PBEsol predicts that NaCl-type YbSe (biaxially strained by +1% in the (001) plane) has a density of 8.451 g/cm³ and a strain normal to the (001) plane of -0.203 %.

r2SCAN gives GeTa4C4Sn (P3m1) a density of 10.06 g/cm³, a mean distance to the nearest neighbour of 2.144 Å, a lattice constant a of 3.547 Å, a lattice constant c of 14.59 Å and a mean distance from the Ta site to its first shell of neighbours of 2.095 Å.

PBE+D3(BJ) gives GeSe2 (P-3m1) a density of 5.740 g/cm³, a mean distance to the nearest neighbour of 2.574 Å, a lattice constant a of 3.604 Å, a lattice constant c of 5.928 Å and a mean distance from the Ge site to its 6 nearest neighbours of 2.574 Å. As measured, GeSe2 (orthorhombic) has a density of 4.345 g/cm³.

PBEsol predicts that HfSnSe4 (R-3m) has a density of 7.094 g/cm³, a mean distance to the nearest neighbour of 2.760 Å, a lattice constant a of 4.550 Å, a lattice constant c of 24.01 Å and a mean distance from the Se site to its 10 nearest neighbours of 3.182 Å.

PBE gives rock-salt LaSb (Fm-3m) (biaxially strained by +1% in the (001) plane) a density of 6.066 g/cm³, a mean distance to the nearest neighbour of 3.265 Å, a shortest distance from Sb to its first shell of neighbours of 3.265 Å, a longest distance from Sb to its first shell of neighbours of 3.306 Å and a strain normal to the (001) plane of -0.238 %.

PBE gives Ta3NbC4 (C2/m) (C2/m configuration, 46% heteroatomic pairs) a density of 12.63 g/cm³, a mean distance to the nearest neighbour of 2.233 Å, a lattice constant a of 10.98 Å, a lattice constant b of 6.336 Å, a lattice constant c of 5.486 Å and a β of the conventional cell of 109.5 °.

r2SCAN predicts that Hf2WC3 (I4/mmm) has a density of 13.71 g/cm³, a mean distance to the nearest neighbour of 2.220 Å, a lattice constant a of 3.212 Å, a lattice constant c of 13.55 Å and a mean distance from the W site to its 6 nearest neighbours of 2.247 Å.

PBEsol predicts that rutile SnO2 (P42/mnm) has a density of 6.829 g/cm³, a mean distance to the nearest neighbour of 2.067 Å, a lattice constant a of 4.773 Å, a lattice constant c of 3.217 Å and a shortest distance from Sn to another atom of 2.067 Å. As measured, SnO2 (P42/mnm) has a density of 6.99 g/cm³ (cassiterite, gem-quality mineral) and a = 4.75, c = 3.19 Å (rutile type).

PBE gives TiTaO4 (Cmmm) a density of 7.082 g/cm³, a mean distance to the nearest neighbour of 2.017 Å, a lattice constant a of 6.673 Å, a lattice constant b of 6.811 Å, a lattice constant c of 3.021 Å and a mean distance from the Ta site to its 6 nearest neighbours of 2.024 Å.

r2SCAN predicts that ZrSiO4 (P-3m1) has a density of 2.260 g/cm³, a mean distance to the nearest neighbour of 1.744 Å, a lattice constant a of 5.501 Å, a lattice constant c of 10.28 Å and a mean distance from the Zr site to its 4 nearest neighbours of 1.926 Å. In the lab, ZrSiO4 (zircon, I41/amd) shows a density of 4.65 g/cm³ (high-type zircon).

r²SCAN+rVV10 predicts that Ti2CTe2 (I4/mmm) has a density of 5.336 g/cm³, a mean distance to the nearest neighbour of 2.377 Å, a lattice constant a of 4.137 Å, a lattice constant c of 13.20 Å and a mean distance from the Te site to its 4 nearest neighbours of 2.840 Å.

PBE+D3(BJ) gives HgSn2ZnO4 (P4/nmm) a density of 7.560 g/cm³, a mean distance to the nearest neighbour of 2.142 Å, a lattice constant a of 3.866 Å, a lattice constant c of 16.68 Å and a mean distance from the Hg site to its 4 nearest neighbours of 2.348 Å.

PBE predicts that rock-salt ZrC has a density of 6.566 g/cm³, a mean distance to the nearest neighbour of 2.355 Å, a lattice constant a of 4.709 Å and a mean distance from the Zr site to its 6 nearest neighbours of 2.355 Å. When ZrC (Fm-3m) is measured, the density is 6.51 g/cm³ (cubic, NaCl-type, X-ray density) and a = 4.69 Å (face-centred cubic).

PBE predicts that rock-salt PbS (biaxially strained by -0.75% in the (001) plane) has a density of 7.445 g/cm³, a mean distance to the nearest neighbour of 2.979 Å, a shortest distance from Pb to its first shell of neighbours of 2.979 Å, a longest distance from Pb to its first shell of neighbours of 3.008 Å and a strain normal to the (001) plane of 0.200 %. Measurements on unstrained PbS (Fm-3m) find a density of 7.59 g/cm³ (298 K).

PBEsol gives In5AlBi6 (P-4m2) a density of 8.944 g/cm³, a mean distance to the nearest neighbour of 3.084 Å, a lattice constant a of 4.871 Å, a lattice constant c of 14.52 Å and a mean distance from the Al site to its 4 nearest neighbours of 3.034 Å.

r2SCAN predicts that BaSnZr2O6 (I-42m) has a density of 6.184 g/cm³, a mean distance to the nearest neighbour of 2.220 Å, a lattice constant a of 5.843 Å, a lattice constant c of 8.407 Å and a mean distance from the Sn site to its 8 nearest neighbours of 2.762 Å.

PBE predicts that K2RuCl3Br3 (R3m) has a density of 3.240 g/cm³, a mean distance to the nearest neighbour of 2.674 Å, a lattice constant a of 7.269 Å, a lattice constant c of 17.65 Å and a mean distance from the Ru site to its 6 nearest neighbours of 2.423 Å.

PBE predicts that BaCaHf2O6 (P4/mmm) has a density of 7.262 g/cm³, a mean distance to the nearest neighbour of 2.250 Å, a lattice constant a of 5.888 Å, a lattice constant c of 4.158 Å and a mean distance from the Ba site to its 12 nearest neighbours of 2.960 Å.

PBEsol gives AgMnP (P-62m) a density of 7.157 g/cm³, a mean distance to the nearest neighbour of 2.482 Å, a lattice constant a of 6.585 Å, a lattice constant c of 3.592 Å and a mean distance from the Ag site to its 4 nearest neighbours of 2.479 Å.

r2SCAN gives WMoO6 (Fm-3m) (+1.2% biaxial strain in the (001) plane) a density of 5.559 g/cm³, a mean distance to the nearest neighbour of 1.892 Å, a shortest distance from Mo to its first shell of neighbours of 1.863 Å, a longest distance from Mo to its first shell of neighbours of 1.936 Å and a strain normal to the (001) plane of -0.181 %.

PBEsol predicts that Ca2TiBiO6 (Fm-3m) has a density of 5.339 g/cm³, a mean distance to the nearest neighbour of 2.139 Å, a lattice constant a of 8.137 Å and a mean distance from the Ca site to its 12 nearest neighbours of 2.879 Å.

PBEsol gives orthorhombic BaBr2 (Pnma) a density of 5.024 g/cm³, a mean distance to the nearest neighbour of 3.237 Å, a lattice constant a of 8.155 Å, a lattice constant b of 4.899 Å, a lattice constant c of 9.831 Å and a mean distance from the Br site to its first shell of neighbours of 3.555 Å. In the lab, BaBr2 (Pnma) shows a density of 4781 kg/m³ (297 K) and a = 8.276, b = 4.956, c = 9.919 Å (quoted from Brackett et al., on the paper's own axes).

PBEsol predicts that cubic Laves phase ScNi2 (biaxially strained by -1% in the (001) plane) has a density of 6.882 g/cm³, a mean distance to the nearest neighbour of 2.524 Å, a shortest distance from Ni to its first shell of neighbours of 2.385 Å, a longest distance from Ni to its first shell of neighbours of 2.410 Å and a strain normal to the (001) plane of 1.109 %.

PBEsol gives SnSiO4 (P63mc) a density of 2.595 g/cm³, a mean distance to the nearest neighbour of 1.670 Å, a lattice constant a of 5.760 Å, a lattice constant c of 9.390 Å and a mean distance from the Sn site to its 4 nearest neighbours of 1.902 Å.